Calculated properties

With r2SCAN, we obtain for TiSn$_9$O$_{20}$ (C2/m, No. 12) a κ$_{lat}$ along the a axis at 300 K from the phonon Boltzmann equation in r2SCAN of 26.11 W/(m·K), a phonon thermal conductivity along b at 300 K from r²SCAN Boltzmann transport calculations of 23.45 W/(m·K), a κ$_L$,c(300 K) from DFT (r2SCAN) + phonon BTE of 21.71 W/(m·K), a phonon mean free path at 50% cumulative lattice thermal conductivity at 300 K (BTE, r2SCAN) of 73.3 nm, an average lattice thermal conductivity κ$_L$ at 300 K without isotope scattering (Boltzmann transport equation, r2SCAN) of 24.56 W/(m·K) and a fractional four-phonon contribution to the inverse lifetime of heat-carrying phonons at 300 K from Boltzmann transport theory at the r2SCAN level of 3.5 %.
Calculations on Ga4SnSb2Se (I-42m) with r2SCAN+rVV10 yield a κ$_{lat}$ along the a axis at 300 K from the phonon Boltzmann equation in r2SCAN of 11.65 W/(m·K), a phonon thermal conductivity along b at 300 K from r²SCAN Boltzmann transport calculations of 11.65 W/(m·K), a κ$_L$,c(300 K) from DFT (r2SCAN) + phonon BTE of 9.66 W/(m·K), a phonon mean free path at 50% cumulative lattice thermal conductivity at 300 K (BTE, r2SCAN) of 152.5 nm, an average lattice thermal conductivity κ$_L$ at 300 K without isotope scattering (Boltzmann transport equation, r2SCAN) of 11.19 W/(m·K) and a fractional four-phonon contribution to the inverse lifetime of heat-carrying phonons at 300 K from Boltzmann transport theory at the r2SCAN level of 12.9 %.
With r2SCAN, we obtain for Sr$_3$Ga$_2$O$_6$ (I4/mmm, No. 139) a κ$_{lat}$ along the a axis at 300 K from the phonon Boltzmann equation in r2SCAN of 6.21 W/(m·K), a phonon thermal conductivity along b at 300 K from r²SCAN Boltzmann transport calculations of 6.21 W/(m·K), a κ$_L$,c(300 K) from DFT (r2SCAN) + phonon BTE of 4.49 W/(m·K), a phonon mean free path at 50% cumulative lattice thermal conductivity at 300 K (BTE, r2SCAN) of 16.9 nm, an average lattice thermal conductivity κ$_L$ at 300 K without isotope scattering (Boltzmann transport equation, r2SCAN) of 5.65 W/(m·K) and a fractional four-phonon contribution to the inverse lifetime of heat-carrying phonons at 300 K from Boltzmann transport theory at the r2SCAN level of 7.4 %.
Calculations on InGaN$_2$ (P3m1, No. 156) with r2SCAN yield a κ$_{lat}$ along the a axis at 300 K from the phonon Boltzmann equation in r2SCAN of 83.15 W/(m·K), a phonon thermal conductivity along b at 300 K from r²SCAN Boltzmann transport calculations of 83.15 W/(m·K), a κ$_L$,c(300 K) from DFT (r2SCAN) + phonon BTE of 64.77 W/(m·K), a phonon mean free path at 50% cumulative lattice thermal conductivity at 300 K (BTE, r2SCAN) of 214.6 nm, an average lattice thermal conductivity κ$_L$ at 300 K without isotope scattering (Boltzmann transport equation, r2SCAN) of 80.44 W/(m·K) and a fractional four-phonon contribution to the inverse lifetime of heat-carrying phonons at 300 K from Boltzmann transport theory at the r2SCAN level of 6.0 %.
With r2SCAN, we obtain for enargite-type Cu$_3$PS$_4$ a κ$_{lat}$ along the a axis at 300 K from the phonon Boltzmann equation in r2SCAN of 4.41 W/(m·K), a phonon thermal conductivity along b at 300 K from r²SCAN Boltzmann transport calculations of 4.12 W/(m·K), a κ$_L$,c(300 K) from DFT (r2SCAN) + phonon BTE of 5.87 W/(m·K), a phonon mean free path at 50% cumulative lattice thermal conductivity at 300 K (BTE, r2SCAN) of 146.8 nm, an average lattice thermal conductivity κ$_L$ at 300 K without isotope scattering (Boltzmann transport equation, r2SCAN) of 4.82 W/(m·K) and a fractional four-phonon contribution to the inverse lifetime of heat-carrying phonons at 300 K from Boltzmann transport theory at the r2SCAN level of 12.7 %.
Calculations on Al4SiC4 (P63mc) with r2SCAN yield a κ$_{lat}$ along the a axis at 300 K from the phonon Boltzmann equation in r2SCAN of 32.34 W/(m·K), a phonon thermal conductivity along b at 300 K from r²SCAN Boltzmann transport calculations of 32.34 W/(m·K), a κ$_L$,c(300 K) from DFT (r2SCAN) + phonon BTE of 20.25 W/(m·K), a phonon mean free path at 50% cumulative lattice thermal conductivity at 300 K (BTE, r2SCAN) of 46.5 nm, an average lattice thermal conductivity κ$_L$ at 300 K without isotope scattering (Boltzmann transport equation, r2SCAN) of 28.55 W/(m·K) and a fractional four-phonon contribution to the inverse lifetime of heat-carrying phonons at 300 K from Boltzmann transport theory at the r2SCAN level of 3.2 %.
Calculations on stannite-type Cu$_2$ZnSiSe$_4$ with r2SCAN yield a κ$_{lat}$ along the a axis at 300 K from the phonon Boltzmann equation in r2SCAN of 5.85 W/(m·K), a phonon thermal conductivity along b at 300 K from r²SCAN Boltzmann transport calculations of 5.85 W/(m·K), a κ$_L$,c(300 K) from DFT (r2SCAN) + phonon BTE of 5.26 W/(m·K), a phonon mean free path at 50% cumulative lattice thermal conductivity at 300 K (BTE, r2SCAN) of 181.8 nm, an average lattice thermal conductivity κ$_L$ at 300 K without isotope scattering (Boltzmann transport equation, r2SCAN) of 5.71 W/(m·K) and a fractional four-phonon contribution to the inverse lifetime of heat-carrying phonons at 300 K from Boltzmann transport theory at the r2SCAN level of 14.0 %.
With r2SCAN, we obtain for Ba$_2$In$_2$O$_5$ (Ima2, No. 46) a κ$_{lat}$ along the a axis at 300 K from the phonon Boltzmann equation in r2SCAN of 2.72 W/(m·K), a phonon thermal conductivity along b at 300 K from r²SCAN Boltzmann transport calculations of 2.63 W/(m·K), a κ$_L$,c(300 K) from DFT (r2SCAN) + phonon BTE of 2.94 W/(m·K), a phonon mean free path at 50% cumulative lattice thermal conductivity at 300 K (BTE, r2SCAN) of 45.3 nm, an average lattice thermal conductivity κ$_L$ at 300 K without isotope scattering (Boltzmann transport equation, r2SCAN) of 2.77 W/(m·K) and a fractional four-phonon contribution to the inverse lifetime of heat-carrying phonons at 300 K from Boltzmann transport theory at the r2SCAN level of 8.2 %.
With r2SCAN, we obtain for Cu$_2$Al$_2$TeS$_3$ (C2, No. 5) a κ$_{lat}$ along the a axis at 300 K from the phonon Boltzmann equation in r2SCAN of 6.31 W/(m·K), a phonon thermal conductivity along b at 300 K from r²SCAN Boltzmann transport calculations of 5.00 W/(m·K), a κ$_L$,c(300 K) from DFT (r2SCAN) + phonon BTE of 5.92 W/(m·K), a phonon mean free path at 50% cumulative lattice thermal conductivity at 300 K (BTE, r2SCAN) of 165.9 nm, an average lattice thermal conductivity κ$_L$ at 300 K without isotope scattering (Boltzmann transport equation, r2SCAN) of 5.77 W/(m·K) and a fractional four-phonon contribution to the inverse lifetime of heat-carrying phonons at 300 K from Boltzmann transport theory at the r2SCAN level of 12.7 %.
With r2SCAN, we obtain for AlN a κ$_{lat}$ along the a axis at 300 K from the phonon Boltzmann equation in r2SCAN of 341.64 W/(m·K), a phonon thermal conductivity along b at 300 K from r²SCAN Boltzmann transport calculations of 341.64 W/(m·K), a κ$_L$,c(300 K) from DFT (r2SCAN) + phonon BTE of 308.54 W/(m·K), a phonon mean free path at 50% cumulative lattice thermal conductivity at 300 K (BTE, r2SCAN) of 261.9 nm, an average lattice thermal conductivity κ$_L$ at 300 K without isotope scattering (Boltzmann transport equation, r2SCAN) of 330.93 W/(m·K) and a fractional four-phonon contribution to the inverse lifetime of heat-carrying phonons at 300 K from Boltzmann transport theory at the r2SCAN level of 2.1 %. As measured, it has a thermal conductivity of 180 W/(m K) (wurtzite, ceramic) and a thermal conductivity of 285 W/(m K) (300 K).
With r2SCAN, we obtain for BaLaCuTe$_3$ (Pnma, No. 62) a κ$_{lat}$ along the a axis at 300 K from the phonon Boltzmann equation in r2SCAN of 0.79 W/(m·K), a phonon thermal conductivity along b at 300 K from r²SCAN Boltzmann transport calculations of 1.45 W/(m·K), a κ$_L$,c(300 K) from DFT (r2SCAN) + phonon BTE of 0.65 W/(m·K), a phonon mean free path at 50% cumulative lattice thermal conductivity at 300 K (BTE, r2SCAN) of 15.4 nm, an average lattice thermal conductivity κ$_L$ at 300 K without isotope scattering (Boltzmann transport equation, r2SCAN) of 0.97 W/(m·K) and a fractional four-phonon contribution to the inverse lifetime of heat-carrying phonons at 300 K from Boltzmann transport theory at the r2SCAN level of 10.7 %.
With r2SCAN, we obtain for SrAlTaO5 (C2/c) a κ$_{lat}$ along the a axis at 300 K from the phonon Boltzmann equation in r2SCAN of 4.80 W/(m·K), a phonon thermal conductivity along b at 300 K from r²SCAN Boltzmann transport calculations of 3.13 W/(m·K), a κ$_L$,c(300 K) from DFT (r2SCAN) + phonon BTE of 4.46 W/(m·K), a phonon mean free path at 50% cumulative lattice thermal conductivity at 300 K (BTE, r2SCAN) of 16.1 nm, an average lattice thermal conductivity κ$_L$ at 300 K without isotope scattering (Boltzmann transport equation, r2SCAN) of 4.38 W/(m·K) and a fractional four-phonon contribution to the inverse lifetime of heat-carrying phonons at 300 K from Boltzmann transport theory at the r2SCAN level of 11.4 %.
Calculations on BiGeTe$_3$ (P$\bar{3}$1m, No. 162) with r2SCAN+D4 yield a κ$_{lat}$ along the a axis at 300 K from the phonon Boltzmann equation in r2SCAN of 2.69 W/(m·K), a phonon thermal conductivity along b at 300 K from r²SCAN Boltzmann transport calculations of 2.69 W/(m·K), a κ$_L$,c(300 K) from DFT (r2SCAN) + phonon BTE of 0.72 W/(m·K), a fractional four-phonon contribution to the inverse lifetime of heat-carrying phonons at 300 K from Boltzmann transport theory at the r2SCAN level of 7.9 %, a phonon mean free path at 50% cumulative lattice thermal conductivity at 300 K (BTE, r2SCAN) of 48.2 nm and an average lattice thermal conductivity κ$_L$ at 300 K without isotope scattering (Boltzmann transport equation, r2SCAN) of 2.05 W/(m·K).
Calculations on CuMg$_2$AlSe$_4$ (I$\bar{4}$2m, No. 121) with r2SCAN yield a κ$_{lat}$ along the a axis at 300 K from the phonon Boltzmann equation in r2SCAN of 5.45 W/(m·K), a phonon thermal conductivity along b at 300 K from r²SCAN Boltzmann transport calculations of 5.45 W/(m·K), a κ$_L$,c(300 K) from DFT (r2SCAN) + phonon BTE of 5.65 W/(m·K), a phonon mean free path at 50% cumulative lattice thermal conductivity at 300 K (BTE, r2SCAN) of 96.6 nm, an average lattice thermal conductivity κ$_L$ at 300 K without isotope scattering (Boltzmann transport equation, r2SCAN) of 5.61 W/(m·K) and a fractional four-phonon contribution to the inverse lifetime of heat-carrying phonons at 300 K from Boltzmann transport theory at the r2SCAN level of 16.6 %.
With r2SCAN, we obtain for CsBiO$_2$ (C2/c, No. 15) a κ$_{lat}$ along the a axis at 300 K from the phonon Boltzmann equation in r2SCAN of 1.29 W/(m·K), a phonon thermal conductivity along b at 300 K from r²SCAN Boltzmann transport calculations of 0.58 W/(m·K), a κ$_L$,c(300 K) from DFT (r2SCAN) + phonon BTE of 2.27 W/(m·K), a phonon mean free path at 50% cumulative lattice thermal conductivity at 300 K (BTE, r2SCAN) of 12.2 nm, an average lattice thermal conductivity κ$_L$ at 300 K without isotope scattering (Boltzmann transport equation, r2SCAN) of 1.35 W/(m·K) and a fractional four-phonon contribution to the inverse lifetime of heat-carrying phonons at 300 K from Boltzmann transport theory at the r2SCAN level of 16.9 %.
Calculations on In$_2$CS (I$\bar{4}$2d, No. 122) with r2SCAN yield a κ$_{lat}$ along the a axis at 300 K from the phonon Boltzmann equation in r2SCAN of 15.05 W/(m·K), a phonon thermal conductivity along b at 300 K from r²SCAN Boltzmann transport calculations of 15.05 W/(m·K), a κ$_L$,c(300 K) from DFT (r2SCAN) + phonon BTE of 16.64 W/(m·K), a phonon mean free path at 50% cumulative lattice thermal conductivity at 300 K (BTE, r2SCAN) of 198.7 nm, an average lattice thermal conductivity κ$_L$ at 300 K without isotope scattering (Boltzmann transport equation, r2SCAN) of 15.67 W/(m·K) and a fractional four-phonon contribution to the inverse lifetime of heat-carrying phonons at 300 K from Boltzmann transport theory at the r2SCAN level of 8.7 %.
Calculations on KSbO$_3$ (R$\bar{3}$, No. 148) with r2SCAN+rVV10 yield a κ$_{lat}$ along the a axis at 300 K from the phonon Boltzmann equation in r2SCAN of 8.55 W/(m·K), a phonon thermal conductivity along b at 300 K from r²SCAN Boltzmann transport calculations of 8.55 W/(m·K), a κ$_L$,c(300 K) from DFT (r2SCAN) + phonon BTE of 3.10 W/(m·K), a phonon mean free path at 50% cumulative lattice thermal conductivity at 300 K (BTE, r2SCAN) of 38.6 nm, an average lattice thermal conductivity κ$_L$ at 300 K without isotope scattering (Boltzmann transport equation, r2SCAN) of 6.76 W/(m·K) and a fractional four-phonon contribution to the inverse lifetime of heat-carrying phonons at 300 K from Boltzmann transport theory at the r2SCAN level of 5.1 %.
With r2SCAN+rVV10, we obtain for Be$_2$TeSe (I$\bar{4}$2d, No. 122) a κ$_{lat}$ along the a axis at 300 K from the phonon Boltzmann equation in r2SCAN of 44.26 W/(m·K), a phonon thermal conductivity along b at 300 K from r²SCAN Boltzmann transport calculations of 44.26 W/(m·K), a κ$_L$,c(300 K) from DFT (r2SCAN) + phonon BTE of 44.75 W/(m·K), a phonon mean free path at 50% cumulative lattice thermal conductivity at 300 K (BTE, r2SCAN) of 165.0 nm, an average lattice thermal conductivity κ$_L$ at 300 K without isotope scattering (Boltzmann transport equation, r2SCAN) of 70.44 W/(m·K) and a fractional four-phonon contribution to the inverse lifetime of heat-carrying phonons at 300 K from Boltzmann transport theory at the r2SCAN level of 6.0 %.
Calculations on Hg$_3$ZnS$_4$ (P$\bar{4}$3m, No. 215) with r2SCAN+rVV10 yield a κ$_{lat}$ along the a axis at 300 K from the phonon Boltzmann equation in r2SCAN of 0.56 W/(m·K), a phonon thermal conductivity along b at 300 K from r²SCAN Boltzmann transport calculations of 0.56 W/(m·K), a κ$_L$,c(300 K) from DFT (r2SCAN) + phonon BTE of 0.56 W/(m·K), a phonon mean free path at 50% cumulative lattice thermal conductivity at 300 K (BTE, r2SCAN) of 4.7 nm, an average lattice thermal conductivity κ$_L$ at 300 K without isotope scattering (Boltzmann transport equation, r2SCAN) of 0.56 W/(m·K) and a fractional four-phonon contribution to the inverse lifetime of heat-carrying phonons at 300 K from Boltzmann transport theory at the r2SCAN level of 43.6 %.
Calculations on Mg$_4$ZnSe$_5$ (R3m, No. 160) with r2SCAN yield a κ$_{lat}$ along the a axis at 300 K from the phonon Boltzmann equation in r2SCAN of 15.54 W/(m·K), a phonon thermal conductivity along b at 300 K from r²SCAN Boltzmann transport calculations of 15.54 W/(m·K), a κ$_L$,c(300 K) from DFT (r2SCAN) + phonon BTE of 10.95 W/(m·K), a phonon mean free path at 50% cumulative lattice thermal conductivity at 300 K (BTE, r2SCAN) of 73.0 nm, an average lattice thermal conductivity κ$_L$ at 300 K without isotope scattering (Boltzmann transport equation, r2SCAN) of 15.02 W/(m·K) and a fractional four-phonon contribution to the inverse lifetime of heat-carrying phonons at 300 K from Boltzmann transport theory at the r2SCAN level of 14.6 %.
Calculations on InGaAlSb3 (Imm2) with r2SCAN+rVV10 yield a κ$_{lat}$ along the a axis at 300 K from the phonon Boltzmann equation in r2SCAN of 16.78 W/(m·K), a phonon thermal conductivity along b at 300 K from r²SCAN Boltzmann transport calculations of 17.10 W/(m·K), a κ$_L$,c(300 K) from DFT (r2SCAN) + phonon BTE of 10.39 W/(m·K), a phonon mean free path at 50% cumulative lattice thermal conductivity at 300 K (BTE, r2SCAN) of 243.9 nm, an average lattice thermal conductivity κ$_L$ at 300 K without isotope scattering (Boltzmann transport equation, r2SCAN) of 14.90 W/(m·K) and a fractional four-phonon contribution to the inverse lifetime of heat-carrying phonons at 300 K from Boltzmann transport theory at the r2SCAN level of 18.2 %.
Calculations on 27R-SiC with r2SCAN yield a κ$_{lat}$ along the a axis at 300 K from the phonon Boltzmann equation in r2SCAN of 398.86 W/(m·K), a phonon thermal conductivity along b at 300 K from r²SCAN Boltzmann transport calculations of 398.86 W/(m·K), a κ$_L$,c(300 K) from DFT (r2SCAN) + phonon BTE of 302.85 W/(m·K), a phonon mean free path at 50% cumulative lattice thermal conductivity at 300 K (BTE, r2SCAN) of 658.3 nm, an average lattice thermal conductivity κ$_L$ at 300 K without isotope scattering (Boltzmann transport equation, r2SCAN) of 413.94 W/(m·K) and a fractional four-phonon contribution to the inverse lifetime of heat-carrying phonons at 300 K from Boltzmann transport theory at the r2SCAN level of 1.0 %. Experimentally, SiC (4H, P63mc) has a thermal conductivity of 345 W/(m K) (single crystal, along c, 300 K, semi-insulating). Experimentally, SiC (hexagonal α, P63mc) has a thermal conductivity of 490 W/(m K) (single crystal, in the basal plane, 298 K).
With r2SCAN+rVV10, we obtain for AgMgInS$_3$ (Cm, No. 8) a κ$_{lat}$ along the a axis at 300 K from the phonon Boltzmann equation in r2SCAN of 1.44 W/(m·K), a phonon thermal conductivity along b at 300 K from r²SCAN Boltzmann transport calculations of 2.43 W/(m·K), a κ$_L$,c(300 K) from DFT (r2SCAN) + phonon BTE of 1.23 W/(m·K), a phonon mean free path at 50% cumulative lattice thermal conductivity at 300 K (BTE, r2SCAN) of 16.1 nm, an average lattice thermal conductivity κ$_L$ at 300 K without isotope scattering (Boltzmann transport equation, r2SCAN) of 1.68 W/(m·K) and a fractional four-phonon contribution to the inverse lifetime of heat-carrying phonons at 300 K from Boltzmann transport theory at the r2SCAN level of 34.6 %.
With r2SCAN+rVV10, we obtain for zinc-blende CdTe (F-43m) a κ$_{lat}$ along the a axis at 300 K from the phonon Boltzmann equation in r2SCAN of 5.51 W/(m·K), a phonon thermal conductivity along b at 300 K from r²SCAN Boltzmann transport calculations of 5.51 W/(m·K), a κ$_L$,c(300 K) from DFT (r2SCAN) + phonon BTE of 5.51 W/(m·K), a phonon mean free path at 50% cumulative lattice thermal conductivity at 300 K (BTE, r2SCAN) of 155.0 nm, an average lattice thermal conductivity κ$_L$ at 300 K without isotope scattering (Boltzmann transport equation, r2SCAN) of 5.65 W/(m·K) and a fractional four-phonon contribution to the inverse lifetime of heat-carrying phonons at 300 K from Boltzmann transport theory at the r2SCAN level of 36.0 %. In experiments on CdTe (F-43m), the thermal conductivity is 0.06 W/(cm K) (298 K, approximate value) and the thermal conductivity is 5.714 W/(m K) (295 K, photopyroelectric).